Simulation summary

DFT-r2SCAN predicts that Na2Ba2O (P63/mmc) has a minimum plasma energy over polarizations of 1.90 eV, an ωp,mid/ωp,max (principal values) of 0.82, a flat-surface absorptance averaged over the solar spectrum of 38 %, a T_vis (daylight, 10 nm thick film) of 71 %, a plasmonic quality factor −ε1/ε2 at 633 nm of 1.06 and a reflectance R at λ = 633 nm of 58 %.

DFT-r2SCAN gives Ca2ReO4(AsO4) (C2) a theoretical density of 5.23 g/cc and a cohesive energy of 5.47 eV per atom.

DFT-HSE06 gives BiVO4 (Pbcn) (temperature: 300) a phonon thermal conductivity along c at 300 K from Boltzmann transport calculations with the HSE06 hybrid functional of 0.66 W m-1 K-1. Experiment gives BiVO4 (C2/c) a thermal conductivity of 1.74 W/(m K) (polycrystal, 96% dense, 295 K, laser flash diffusivity with DSC heat capacity).

r2SCAN+U+rVV10 gives NaTi2Cl9 (P63/m) a ΔEf of -1.78 eV per atom.

r2SCAN+U predicts that MgAlCrO4 (Imma) has a ΔEf of -2.98 eV per atom.

AMSET without the carriers' screening of phonons (r2SCAN's bands fitted to HSE06's, with spin-orbit coupling) predicts that Pd3SnO8 (P21/c) (temperature: 900, bands: hse06, carriers: electrons, doping: 19) has an n-type carrier mobility at 900 K computed with AMSET of 24 cm²/Vs, an electron mobility μe at 900 K along the second-highest-mobility axis (AMSET) of 28 cm²/Vs, a POP share of the total electron scattering rate at 900 K (pure crystal) of 85 %, a polar optical phonon scattering rate of electrons in the pure crystal at 900 K of 65.3 per ps, an electron drift mobility μ computed using AMSET at a carrier density of 10¹⁹ cm⁻³ and 900 K of 21 cm²/Vs and a σ (AMSET, ne = 10¹⁹ cm⁻³, T = 900 K) of 34 S/cm.

r2SCAN+D4 gives GaSiTe2 (P3m1) a net magnetic moment μ of 0.00 μ_B/atom.

r2SCAN+rVV10 predicts that the (11-23) surface of NOF3 (R3m) has a specific surface energy of 0.07 J/m².

linear response in r2SCAN gives TmTa2B6 (P6/mmm) an EPC constant λ of 0.41.

r2SCAN, with independent particles gives HfAuSn (F-43m) an imaginary part of the film's refractive index at 193 nm of 2.10, a film n at 193 nm of 1.12 and a film thickness required to reach an optical density of 3 at 193 nm of 53 nm.

DFT-r2SCAN gives the (100) surface of Sr3CaY2MgSn5O18 (P21/m) a specific surface energy of 1.22 J/m².

r2SCAN+rVV10 gives Nd3Bi2O2 (I4/mmm) a signed spin polarisation of the current (majority +, minority −) of 0.00 %, a root-mean-square band velocity at EF of 5.83 10⁵ m/s, a minimum plasma frequency over all directions of 0.31 eV, a ρλ of 25.5 10⁻¹⁶ Ω m², a ρ0λ along the optimal transport axis of 17.1 10⁻¹⁶ Ω m² and a largest plasma energy ħω_p along any direction of 4.51 eV.